Computed values

When ZrTa4C5 (R-3m) is calculated with DFT-PBE, the lattice constant a is 3.195 Å, the lattice constant c is 39.18 Å, the density is 12.59 g/cm³, the mean distance to the nearest neighbour is 2.249 Å, the shortest distance from Zr to its first shell of neighbours is 2.322 Å and the longest distance from Zr to its first shell of neighbours is 2.322 Å. We ran DFT-PBE on CrNiSi (Pnma) and found that its lattice constant a is 5.803 Å, its lattice constant b is 3.627 Å and its lattice constant c is 6.886 Å. Experimentally, CrNiSi (Pnma) has a = 5.667, b = 3.613, c = 6.887 Å (powder, Guinier X-ray diffraction, on the paper's own axes). When CsCl-type AgZn ([111] axis strained uniaxially by +2%) is calculated with DFT-r2SCAN, the lattice constant a is 3.154 Å, the density is 9.173 g/cm³, the mean distance to the nearest neighbour is 2.717 Å, the shortest distance from Ag to its first shell of neighbours is 2.717 Å, the longest distance from Ag to its first shell of neighbours is 2.775 Å and the mean transverse strain is -0.434 %. In the lab, unstrained AgZn (CsCl type (B2), Pm-3m) shows a = 3.162 Å. We ran DFT-PBEsol on CrHf₄NbN₆ (P3̄m1) ([0001] axis strained uniaxially by -1.2%) and found that its lattice constant a is 3.161 Å, its lattice constant c is 14.74 Å, its density is 12.28 g/cm³, its mean distance to the nearest neighbour is 2.180 Å, its shortest distance from Nb to its first shell of neighbours is 2.224 Å and its longest distance from Nb to its first shell of neighbours is 2.224 Å. When HfFeAl (Amm2) is calculated with DFT-PBE, the lattice constant a is 8.286 Å, the lattice constant b is 5.121 Å and the lattice constant c is 8.779 Å. When KLaH2 (P-3m1) is calculated with DFT-PBEsol, the lattice constant a is 3.588 Å, the lattice constant c is 6.958 Å, the density is 3.852 g/cm³ and the mean distance to the nearest neighbour is 2.618 Å. We ran PBE+D3(BJ) on ZrPtS4 (P2/m) (+3% uniaxial strain along [001]) and found that its lattice constant a is 5.564 Å, its lattice constant b is 3.598 Å, its lattice constant c is 6.007 Å, its density is 5.727 g/cm³, its mean distance to the nearest neighbour is 2.453 Å and its shortest distance from S to its first shell of neighbours is 2.420 Å. We ran DFT-PBE on KBiNb₂O₆ (P4/mmm) and found that its lattice constant a is 4.036 Å, its lattice constant c is 8.158 Å, its density is 6.622 g/cm³, its mean distance to the nearest neighbour is 2.184 Å, its shortest distance from Bi to its first shell of neighbours is 2.849 Å and its longest distance from Bi to its first shell of neighbours is 2.854 Å.